First-principles data

According to DFT-PBEsol, BaLa2SnO6 (R3) (+3% axial strain along [0001] at fixed cross-section) has a static dielectric constant of 20.9.
According to DFT-r2SCAN, LiHfRhPb (F-43m) has a static dielectric constant of 29.1.
At the r²SCAN+D3(BJ)-ATM level, BaTaNO2 (P4mm) shows a static dielectric constant of 33.7. As measured, BaTaNO2 (alloy, Pm-3m) has a static permittivity of 220 (film, low-frequency dielectric measurement).
At the DFT-PBEsol level, Li2BaSnO4 (I-42m) shows a static dielectric constant of 10.9.